DFT results

O₅Ta₂ (#59) by GGA-PBE => volume per atom 14.1 A^3/atom; vs expt.: O5Ta2 (Pmmm): volume = 12.73 Å³/atom (diffraction)
MgN₄Si₂Zn (#7) by GGA-PBE => volume per atom 10.7 A^3/atom
Au (#225) by GGA-PBE => volume per atom 17.9 A^3/atom; vs expt.: volume = 16.96 Å³/atom (diffraction)
Bi₂LaLi (#129) by GGA-PBEsol => volume per atom 27.2 A^3/atom
CdMg₂S₅Zn₂ (#160) by PET-OMat-S (machine-learned potential) => volume per atom 22.5 A^3/atom
Co₅O₈Zn (#216) by GGA-PBEsol => volume per atom 9.2 A^3/atom
Al₂As₅GaIn₂ (#5) by GGA-PBEsol => volume per atom 24.8 A^3/atom
CoMnTiV (#99) by GGA-PBEsol => volume per atom 12.0 A^3/atom
NaCl-type HRb by GGA-PBEsol => volume per atom 25.8 A^3/atom; vs expt.: volume = 27.50 Å³/atom (diffraction)
C₅Hf₃Ta₅ (#8) by MACE-MPA-0 (machine-learned potential) => volume per atom 13.8 A^3/atom
LaP₂Ru₂ (#139) by GGA-PBE => volume per atom 17.8 A^3/atom
ZnTe (F-43m) by GGA-PBE => volume per atom 29.5 A^3/atom; vs expt.: volume = 28.08 Å³/atom (diffraction)
InO₃Sc (#33) by SCAN => volume per atom 11.8 A^3/atom
cubic CsPbBr3 (Pm-3m) by MACE-MPA-0 (machine-learned potential) => volume per atom 43.5 A^3/atom; vs expt.: volume = 40.45 Å³/atom (diffraction)
CuAu-I ordered InGaAs2 (P-4m2) by PBEsol+D3 => volume per atom 25.0 A^3/atom
spinel Ga₂MgO₄ by GFN1-xTB (tight binding) => volume per atom 11.0 A^3/atom